Calculated properties

Crystal, Symmetry, System, Functional, Remark, Result, experiment
Sc₄InAl₂N₇, #166, -, PBEsol, -, electron effective mass 0.41 mₑ, -
Ba₃Ga₃Si₂SbO₁₄, #150, -, WC, doubtful: it includes the strain energy of another functional's geometry, heat of formation -2.46 eV atom⁻¹, -
L12 CoNi3, Pm-3m, -, MN15-L, doubtful, magnetic moment 1.07 μB/atom, "Co0.25Ni0.75 (alloy, fcc, Fm-3m): saturation moment per atom 0.876 μB (298 K)"
Nb₂Ag, #69, -, r²SCAN+rVV10, -, volume 17.7 Å³/atom, -
Ba₃Sn₂O₇, #65, -, HSE06, -, volume 16.1 Å³/atom, -
Zr2Ni4ZnAl, P-3m1, -, optB88-vdW, -, heat of formation -0.56 eV atom⁻¹, -
YZrNO₂, #24, pressurized to 8 GPa, HSE06, -, volume 12.7 Å³/atom, -
MoPt, Pmma, +1% uniaxial strain along [100], r2SCAN, -, volume 15.2 Å³/atom, -
HfRhCoGa, #216, -, r2SCAN, -, DOS near E_F (about ±0.2 eV) 0.281 states/eV per atom; ⟨v_F⟩ 5.019 10⁵ m/s; spin polarization around the Fermi energy 90.23 %; largest atomic spin magnetic moment 1.184 Bohr magnetons, -
In2Ga5P7, R3m, -, GAM, -, calculated E_g^dir 1.373 eV, -
Ni₇Cd, #225, -, PBEsol, -, DOS near E_F (about ±0.2 eV) 1.346 states/eV per atom; spin polarization around the Fermi energy -68.34 %; shear modulus (VRH average) 87.22 GPa; isotropic Young's modulus in the Voigt–Reuss–Hill (VRH) scheme 228.4 GPa; C11 267.0 GPa; C12 166.2 GPa, -
AuNiF₆, #147, -, HSE06, doubtful: it includes the strain energy of another functional's geometry, heat of formation -1.34 eV atom⁻¹, -
GaInPAs, #25, pressurized to 2 GPa, HSE06, -, volume 23.5 Å³/atom, -
Cu₂MnGeS₄, #121, -, PET-OMat-S (machine-learned potential), -, C44 38.51 GPa; Poisson's ratio from the Hill-averaged bulk and shear moduli 0.327; aggregate compressional wave velocity V_P 5.176 km s⁻¹; aggregate shear-wave velocity V_S 2.626 km s⁻¹; elastic-constant Debye temperature T_D 327.0 K, -
WSe2F2, Cmcm, -, r²SCANh, -, calculated E_gap 1.47 eV, -
C₂₂H₁₀Cl₄N₂, #2, pressurized to 1 GPa, r²SCAN+D3(BJ), -, lattice parameter along the a axis 6.978 Å; lattice constant b 8.374 Å; c-axis length 8.568 Å; mass density 1.715 g/cm3; mean nearest-neighbour distance 1.238 Å; shortest H–neighbor distance in the first coordination shell 1.082 Å, -
Ag₂CuF₄, #64, -, RS-DDH, -, largest atomic spin magnetic moment 0.784 Bohr magnetons, -
moganite (SiO2), C2/c, "+3% uniaxial strain along [100], other dimensions held", r2SCAN, -, calculated E_gap 6.46 eV, unstrained SiO2 (phase not stated): band gap 9.0 eV (300 K)
SnZnGe2O6, R3, R3 order with 42% unlike pairs, r2SCAN, -, total energy with respect to the R3 configuration with 100% unlike-atom pairs -211.7 meV per atom, -
GaVO₄, #65, same cell size and shape as GaTaO₄, PBEsol, -, elastic-constant Debye temperature T_D 605.1 K, -
Ba₂SrCu₃As₃, #155, uniaxial strain ε = -0.5% along [112̄0], PBEsol, -, calculated E_gap 0.00 eV, -
Ga2AlB2P5, R3m, +2% uniaxial strain along [0001], PBEsol, -, hole effective mass (harmonic mean over directions) 0.311 mₑ; ΔE vs. the undeformed cell 4.652 meV per atom; longitudinal stress in uniaxial tension (+) or compression (−) 4.519 GPa, -
C₉H₁₁ClN₂O, #2, pressurized to 1 GPa, r²SCAN+D3(BJ), doubtful, hole effective mass (harmonic mean over directions) 1.665 mₑ, -
BaSe₂Te, #113, -, HSE06, -, calculated E_g^dir 1.861 eV, -
Cd2Hg2Te3S, P1, -1% uniaxial strain along [001], HSE06, -, calculated E_gap 0.71 eV, -
WC, #129, -, PBEsol, -, volume 10.3 Å³/atom, WC (P-6m2): volume 10.38 Å³/atom (diffraction)
MgLaNi, C2/m, at 2 GPa, PBEsol, -, calculated E_gap 0.00 eV, -
CdC₂N₂S₂, #15, -, HSE06, -, calculated E_g^dir 3.871 eV; hole effective mass (harmonic mean over directions) 1.679 mₑ, -
Cd₂Hg₂ZnTe₅, #119, -, HSE06, -, calculated E_gap 0.93 eV, -
LaAuPb, #186, applied [11̄00]–[0001] shear of +1.5%, PBEsol, -, ΔE vs. the undeformed cell 0.804 meV per atom; shear stress σ_s 0.652 GPa, -
Sr₄PBiS, #107, pressurized to 2 GPa, HSE06, -, lattice parameter along the a axis 5.328 Å; c-axis length 16.53 Å; mass density 4.406 g/cm3; mean nearest-neighbour distance 2.889 Å; shortest S–neighbor distance in the first coordination shell 2.675 Å; longest S bond length in the first coordination shell 3.012 Å, -
Hg₂Zn₃S₅, #160, uniaxial strain ε = -3% along [11̄00], HSE06, -, volume 22.0 Å³/atom, -